formula & space group & system & functional & remark & result & observed \\
\hline
vanadium dioxide(B) & - & - & DFT (PBEsol) & - & mass per unit volume 4.145 g/cm³; mean nearest-neighbor separation 1.805 Å; lattice parameter a 11.88 Å; cell parameter along the b axis 3.703 Å; c-axis length 6.320 Å; ∠(a, c) of the conventional cell 107.0 ° & density = 4.05 g/cm³ (VO2(B)), a = 12.03, b = 3.69, c = 6.42 Å (powder, on the paper's own axes) \\
InAs & P63/mmc & - & DFT (PBEsol) & - & mass per unit volume 6.881 g/cm³; mean nearest-neighbor separation 2.841 Å; lattice parameter a 3.951 Å; c-axis length 6.775 Å; shortest interatomic distance involving In 2.841 Å & InAs (F-43m): density = 5.68 g/cm³ (300 K) \\
tetragonal Ba₂TiSnO₆ & P4/mmm & - & rVV10 & - & mass per unit volume 6.418 g/cm³; mean nearest-neighbor separation 2.192 Å; lattice parameter a 4.118 Å; c-axis length 8.196 Å; ⟨d⟩ from the Ba site to its 8 NNs 2.886 Å & - \\
rhombohedral RuCu₄ & R3̄m & - & r2SCAN meta-GGA & - & mass per unit volume 9.758 g/cm³; mean nearest-neighbor separation 2.535 Å; lattice parameter a 2.583 Å; c-axis length 31.39 Å; ⟨d⟩ from the Ru site to its 12 NNs 2.611 Å & - \\
rhombohedral Sn₃C & R3m & - & DFT (PBE) & - & mass per unit volume 6.438 g/cm³; mean nearest-neighbor separation 2.385 Å; lattice parameter a 3.483 Å; c-axis length 27.11 Å; average Sn-site bond length (first coordination sphere) 2.769 Å & - \\
orthorhombic W₂MoN₃ & Imm2 & ordered Imm2 structure with 42% unlike-atom pairs & r2SCAN meta-GGA & - & mass per unit volume 13.70 g/cm³; mean nearest-neighbor separation 2.165 Å; lattice parameter a 2.858 Å; cell parameter along the b axis 17.29 Å; c-axis length 4.963 Å & - \\
hexagonal molybdenum mononitride & P6₃/mmc & - & PBE+D3(BJ) & - & mass per unit volume 9.250 g/cm³; mean nearest-neighbor separation 2.150 Å; lattice parameter a 2.835 Å; c-axis length 11.35 Å; shortest interatomic distance involving Mo 2.134 Å & MoN (hexagonal): density = 9.18 g/cm³ (theoretical density) \\
Al4Cr3C6 & R-3m & - & DFT (PBE) & - & mass per unit volume 4.197 g/cm³; mean nearest-neighbor separation 2.009 Å; lattice parameter a 3.200 Å; c-axis length 44.97 Å; ⟨d⟩ from the Cr site to its 6 NNs 2.160 Å & - \\
HfSi3C2Ge2 & Pmm2 & - & DFT (PBEsol) & - & mass per unit volume 5.676 g/cm³; mean nearest-neighbor separation 2.047 Å; lattice parameter a 3.114 Å; cell parameter along the b axis 3.467 Å; c-axis length 11.71 Å; ⟨d⟩ from the Hf site to its 2 NNs 2.147 Å & - \\
orthorhombic Fe₂NiSn & Ama2 & - & DFT (PBE) & - & mass per unit volume 8.738 g/cm³; mean nearest-neighbor separation 2.492 Å; lattice parameter a 4.270 Å; cell parameter along the b axis 9.295 Å; c-axis length 5.537 Å; ⟨d⟩ from the Fe site to its 12 NNs 2.681 Å & - \\
MnCd & Pm-3m & - & DFT (PBE) & not the ground state & mass per unit volume 7.841 g/cm³; mean nearest-neighbor separation 2.845 Å; lattice parameter a 3.285 Å; ⟨d⟩ from the Mn site to its 8 NNs 2.845 Å & - \\
Na2Nb2O3Te3 & R3m & - & DFT (PBE) & - & mass per unit volume 5.117 g/cm³; mean nearest-neighbor separation 2.505 Å; lattice parameter a 6.397 Å; c-axis length 18.20 Å; average Te-site bond length (first coordination sphere) 2.951 Å & - \\